Calculated properties

| Formula | Space group | System | Method | Remark | Result | lab value |
|---|---|---|---|---|---|---|
| Al$_{2}$Ag$_{2}$GeO$_{6}$ | C2/m, #12 | - | PBEsol | - | a 4.954 angstrom; unit cell dimension b 8.531 angstrom; c-axis length 6.202 angstrom; crystal density 5.902 g cm⁻³; average distance from each atom to its closest neighbor 2.005 angstrom; lattice angle β of the conventional cell 109.8 degrees | - |
| InHg$_{2}$AgSe$_{4}$ | Ama2, #40 | - | PBEsol | - | V/N 28.1 Å3/atom | - |
| orthorhombic Na3 O4 Pu1 | Fmmm, No. 69 | +1.2% equibiaxial strain in (001) | PET-OMat-S (machine-learned potential) | - | wavenumber of the lowest-lying optical phonon at the Brillouin zone centre (negative if imaginary) 20.77 cm^-1 | - |
| CrV$_{4}$Ti | F$\bar{4}$3m, #216 | - | HSEsol | - | mean density of states in a window of roughly ±0.2 eV centred on E$_{F}$ 1.100 states/eV per atom | - |
| C6F8O4 | P-1 | - | r²SCAN+D3(BJ) | - | V/N 11.9 Å3/atom | - |
| CuCrBa$_{4}$F$_{12}$ | C2/m, #12 | - | HSE06 | - | largest on-site spin moment 2.864 μB | - |
| C$_{14}$H$_{24}$Pb$_{2}$ | C2/m, #12 | - | rVV10 | - | V/N 10.9 Å3/atom | - |
| BiLi$_{3}$O$_{4}$ | I$\bar{4}$3m, #217 | - | SevenNet-0 (machine-learned potential) | - | longitudinal acoustic velocity (polycrystalline average) 4.698 km s⁻¹; speed of sound (shear waves, polycrystal) 2.513 km s⁻¹; Debye characteristic temperature from elastic data 378.6 K | - |
| Ag$_{5}$V$_{2}$ | I4/mmm, #139 | - | MACE-MPA-0 (machine-learned potential) | doubtful: it relaxed to a cell whose proportions differ from the given one's by over 8% | shear modulus (VRH average) 20.19 GPa; E$_{VRH}$ 56.27 GPa; single-crystal elastic constant C11 136.3 GPa; single-crystal elastic constant C12 45.39 GPa; single-crystal elastic constant C13 82.86 GPa; single-crystal elastic constant C33 98.91 GPa | - |
| B2 ZnLu | - | -0.8% biaxial strain parallel to (001) | r²SCAN | - | crystal density 9.648 g cm⁻³; average distance from each atom to its closest neighbor 2.995 angstrom; shortest center-to-vertex distance in the Zn coordination polyhedron 2.995 angstrom; distance from Zn to its farthest first-shell neighbor 2.995 angstrom; strain along the (001) plane normal 0.897 % | - |
| LaTlSeTe | R3m | - | DSH | - | computed VBM–CBM gap 2.02 eV | - |
| AgLi$_{5}$S$_{4}$ | C2/m, #12 | - | PBEsol | - | lowest photon energy hν with α ≥ 10 μm⁻¹ 1.041 eV; optical reflectivity at a wavelength of 589 nm 25.60 %; refractive index n (λ = 589 nm) 1.736; extinction coefficient k at 589 nm 1.359; refractive index n (λ = 193 nm) 2.342; extinction coefficient k at 193 nm 1.061 | - |
| LiAs$_{3}$O$_{8}$ | C2/m, #12 | -1.5% biaxial strain parallel to (001) | SCAN | - | computed VBM–CBM gap 2.05 eV | - |
| OsLaRa$_{2}$O$_{6}$ | Fm$\bar{3}$m, #225 | biaxially strained by +3% in the (001) plane, cell otherwise fixed | PBEsol | - | total magnetic moment per atom 0.29 Bohr magnetons per atom | - |
| GaAuOS | P2$_{1}$/c, #14 | - | r²SCAN | - | electron effective mass m* 0.69 m_e | - |
| ZnBaS$_{2}$O$_{8}$ | P$\bar{3}$, #147 | - | LDA | doubtful: it includes the strain energy of another functional's geometry | E$_{f}$ -2.17 eV per atom | - |
| C$_{8}$H$_{22}$N$_{2}$O$_{20}$ | P$\bar{1}$, #2 | at 3 GPa | HSE06+D3(BJ) | - | computed minimum vertical band gap 4.762 eV | C8H22N2O20 (P-1) at ambient pressure: optical gap = 4.01 eV |
| TaC | Cmcm | on the lattice of TaB | PBEsol | - | mean density of states in a window of roughly ±0.2 eV centred on E$_{F}$ 0.498 states/eV per atom; Fermi-surface average of v$_{F}$ 6.363 10⁵ m/s | - |
| VTiZrN$_{3}$ | P$\bar{3}$m1, #164 | P$\bar{3}$m1 site ordering, fraction of unlike pairs = 33% | optB86b-vdW | doubtful: it includes the strain energy of another functional's geometry | E − E(P3m1 ordering) -2.633 meV/atom | - |
| WMnPbO$_{6}$ | P312, #149 | - | DSH | - | largest on-site spin moment 3.301 μB | - |
| NiZr$_{2}$S$_{4}$ | Cm, #8 | under uniaxial strain of -4.5% in the [010] direction, other dimensions fixed | HSE06 | - | computed minimum vertical band gap 0.449 eV | - |
| MgHg$_{5}$S$_{3}$Se$_{3}$ | P3m1, #156 | - | PET-OMat-S (machine-learned potential) | - | V/N 28.2 Å3/atom | - |
| VNiLa$_{2}$O$_{6}$ | R$\bar{3}$, #148 | - | HSE06 | - | total magnetic moment per atom 0.10 Bohr magnetons per atom | - |
| Mo3IrPtAl3 | P3 | P3 order with 50% unlike pairs | r²SCAN | - | mean density of states in a window of roughly ±0.4 eV centred on E$_{F}$ 0.759 states/eV per atom; E − E(R3 ordering) -4.301 meV/atom | - |